Computed values

stannite CFTS, (100) slab, 10.8 Å thick film
functional: HSE06
remark: not the ground state
largest spin moment on one atom: 3.573 μB

Y3NiAlS7 (P6_3)
functional: SCAN+rVV10
largest spin moment on one atom: 1.412 μB

Ce2Cu2O2TeS (Imma)
functional: HSE06
largest spin moment on one atom: 0.964 μB

CsReF6 (R-3), (11-20) surface, 8.0 Å film
functional: PBEsol
largest spin moment on one atom: 1.046 μB

Rb2Mn3O4 (P-1)
functional: r²SCAN
remark: not the ground state
largest spin moment on one atom: 4.177 μB

wolframite-type scandium tantalate, H_O center (next to 2 Sc and 1 Ta), 1 of 16 replaced
functional: CAM-B3LYP
remark: doubtful: differences from other cells or methods may come from unequal k-meshes, smearings or other settings
largest spin moment on one atom: 0.423 μB

BaMoF6 (R-3m), (11-20) slab, 11.2 Å thick film
functional: HISS
largest spin moment on one atom: 1.294 μB

Cs2TlMnCl6, slab model of the (110) surface, ~8 Å thick, indexed on the ordered crystal's axes
functional: HSEsol
largest spin moment on one atom: 3.788 μB

Rb2VF2Br4 (I4/mmm), (101) slab, 11.6 Å thick film
functional: LDA+U
largest spin moment on one atom: 1.041 μB

praseodymium arsenate (I4_1/a), (001) slab, 5.7 Å thick film
functional: r²SCAN
remark: doubtful: the cell isn't fully relaxed
largest spin moment on one atom: 1.847 μB

La2MnNiO6 (P21/c)
functional: PBEsol
largest spin moment on one atom: 2.642 μB
experiment: La2MnNiO6 (double perovskite): ordered moment = 3 μB (ceramic, for Mn, neutron diffraction)

Na3CrO4, slab model of the (100) surface, ~10 Å thick, indexed on the ordered crystal's axes
functional: HSE06
largest spin moment on one atom: 0.898 μB

K2RuBr6 (C2/m)
functional: r2SCAN+D3(BJ)
largest spin moment on one atom: 1.501 μB

KMo2O2Cl7 (C2/c)
functional: TM
largest spin moment on one atom: 0.810 μB

BaMnFeAs2 (I-4m2), (100) slab, 3.9 Å thick film
functional: r²SCAN
largest spin moment on one atom: 3.942 μB

PbBi3Fe3TiO12 (P1)
functional: r²SCAN
remark: not the ground state
largest spin moment on one atom: 3.855 μB

Sc2MnS4 (Fd-3m)
functional: PBEsol
remark: not the ground state
largest spin moment on one atom: 4.098 μB
experiment: ordered moment = 5.27 μB (cubic spinel, single crystal, for Mn, 1.38 K, single-crystal neutron diffraction refinement)

Y6MoO12 (R-3), Hf_Y center, 1 of 12 replaced
functional: WC
remark: doubtful: differences from other cells or methods may come from unequal k-meshes, smearings or other settings
largest spin moment on one atom: 0.751 μB

HfVO4 (P2/c), (010) slab, 15.3 Å thick film
functional: HSE06
largest spin moment on one atom: 0.837 μB

Cs2AgFeCl6 (Fm-3m), (110) surface, 14.3 Å film
functional: r²SCAN
remark: not the ground state
largest spin moment on one atom: 4.021 μB

BiCrS3 (P-1)
functional: r2SCAN+rVV10
largest spin moment on one atom: 2.960 μB

WMo2VTe8 (P3m1)
functional: BEEF-vdW
largest spin moment on one atom: 0.996 μB

L12 UIn3, Si_In center, 1 of 24 replaced
functional: r²SCAN
remark: doubtful: the result may have an error that comes from the set-up or the analysis
largest spin moment on one atom: 2.474 μB

FeCoNi2 (P-3m1), (11-20) slab, 3.7 Å thick film
functional: HSE06
largest spin moment on one atom: 3.392 μB